DFT results

Q: What does HSE06+D3(BJ) give for S$_{8}$TaW$_{3}$ (P-6m2, no. 187) (remark: doubtful: it includes the strain energy of another functional's geometry)?
A: The heat of formation is -1.03 eV per atom.

Q: What does r2SCAN give for CdMoN$_{2}$ (P6$_{3}$mc, no. 186) (ε_[0001] = -0.5%, uniaxial)?
A: The V/N is 12.0 Å^3/atom.

Q: What does PBEsol give for double perovskite barium iron molybdate (Fm3̄m) (-2.4% (110) biaxial strain)?
A: The electronic DOS in a window of about ±0.2 eV centered on the Fermi energy is 0.178 states/eV per atom, the spin polarisation near the Fermi level is -98.78 %, the largest atomic spin magnetic moment is 3.677 μ_B, the energy relative to the unstrained structure is 15.21 meV atom⁻¹ and the ⟨σ$_{∥}$⟩ (tension positive) is -7.907 GPa.
Experiment gives Ba2FeMoO6 (Fm-3m) an ordered moment of 4.1 μB (for Fe, give or take 0.1, at 10 K, by neutron diffraction, on a powder).

Task: estimate the PBEsol result for TaMoIr2Co4 (Cmmm).
Answer: electronic DOS in a window of about ±0.2 eV centered on the Fermi energy 0.798 states/eV per atom, spin polarisation near the Fermi level 10.41 % and largest atomic spin magnetic moment 0.175 μ_B

Q: What does r2SCAN give for Ti2Co3Ge (P63/mmc) (on the lattice of Hf2Co3Ge)?
A: The electronic DOS in a window of about ±0.4 eV centered on the Fermi energy is 1.160 states/eV per atom.

Task: estimate the r²SCAN+D3(BJ) result for C2N4O4Te3 (C2/c) (at 1.5 GPa).
Answer: V/N 16.0 Å^3/atom

Task: estimate the PET-OMat-S (machine-learned potential) result for O$_{5}$Ti$_{4}$ (I4/m, no. 87) (-1% isotropic strain within the (100) plane).
Answer: V/N 10.1 Å^3/atom

Q: What does mBEEF give for TaPd7 (I4/mmm) (remark: doubtful: it includes the strain energy of another functional's geometry)?
A: The heat of formation is -0.35 eV per atom.

Task: estimate the r2SCAN result for In$_{4}$NiPd (P4/mmm, no. 123).
Answer: electronic DOS in a window of about ±0.2 eV centered on the Fermi energy 0.433 states/eV per atom

Task: estimate the r²SCAN-L result for BiTh (Imma, no. 74) (remark: doubtful: it includes the strain energy of another functional's geometry).
Answer: heat of formation -0.33 eV per atom

Task: estimate the PBEsol result for Ge$_{2}$Pt$_{3}$SiZr$_{3}$ (P-62m, no. 189).
Answer: Hill shear modulus 83.05 GPa, E$_{Hill}$ 217.5 GPa, stiffness matrix element C11 293.1 GPa, stiffness matrix element C12 142.3 GPa, stiffness matrix element C13 142.6 GPa and stiffness matrix element C33 274.6 GPa

Task: estimate the r2SCAN result for ordered Hf$_{0.5}$Zr$_{0.5}$VCN (C2/m, no. 12).
Answer: ρ$_{calc}$ 8.127 g/cm^3, nearest-neighbor distance averaged over all atoms 2.130 Å, lattice constant a 20.35 Å, unit cell dimension b 3.151 Å, c lattice constant 5.421 Å and β angle of the conventional unit cell 94.91 °

Task: estimate the r²SCAN+D3(BJ) result for ClISc (P1, no. 1).
Answer: distance from Cl to its farthest first-shell neighbor 2.799 Å

Q: What does PBEsol give for BaTeF6 (C2/m)?
A: The average distance from the Ba site to its 6 nearest neighbors is 2.578 Å.

Q: What does MS0 give for Si-III (ε_[001] = +3.6%, uniaxial)?
A: The energy relative to the unstrained structure is 13.76 meV atom⁻¹ and the longitudinal stress in uniaxial tension (+) or compression (−) is 6.788 GPa.

Q: What does PBEsol give for Mg2Hg2ZnTe5 (I-4m2) (+2% biaxial strain in the (001) plane)?
A: The harmonic average of the effective mass of holes over crystal directions is 0.158 m0, the energy relative to the unstrained structure is 3.137 meV atom⁻¹ and the ⟨σ$_{∥}$⟩ (tension positive) is 0.769 GPa.

Q: What does TPSS give for B$_{2}$FeW$_{2}$ (P4/mbm, no. 127) (ε_[001] = +1.5%, uniaxial)?
A: The total magnetic moment per atom is 0.36 μ_B/atom.

Q: What does r2SCAN give for double perovskite IrLa$_{2}$O$_{6}$Zn (external pressure of 5 GPa)?
A: The lattice constant a is 5.553 Å, the unit cell dimension b is 5.667 Å, the c lattice constant is 9.568 Å, the ρ$_{calc}$ is 8.517 g/cm^3, the nearest-neighbor distance averaged over all atoms is 2.090 Å and the minimum distance from La to its nearest neighbors is 2.386 Å.
As measured, IrLa2O6Zn (P21/c) has a = 5.599, b = 5.682 Å (300 K, powder XRD, on the paper's own axes).

Q: What does DD-RSH-CAM give for C$_{5}$H$_{6}$N$_{2}$O$_{5}$ (P-1, no. 2) (external pressure of 1 GPa)?
A: The calculated min. direct gap is 5.280 eV.

Task: estimate the r2SCAN result for MoMnIrGe (F-43m) (remark: doubtful).
Answer: lowest q = 0 optical phonon frequency ν$_{opt}$ (minus sign if imaginary) 162.6 cm^-1

Q: What does HSE06 give for Nb$_{3}$PdTa$_{2}$ (Cmmm, no. 65)?
A: The Debye temperature from elastic constants is 265.8 K.

Q: What does LDA give for CdGaOY$_{2}$ (P4/mmm, no. 123)?
A: The V/N is 19.2 Å^3/atom.

Q: What does PBEsol give for Cu$_{6}$Ir (Fmmm, no. 69)?
A: The heat of formation is 0.11 eV per atom.

Task: estimate the SCAN+rVV10 result for Al$_{3}$Rh$_{5}$ (Cmmm, no. 65) (remark: doubtful: it includes the strain energy of another functional's geometry).
Answer: heat of formation -0.89 eV per atom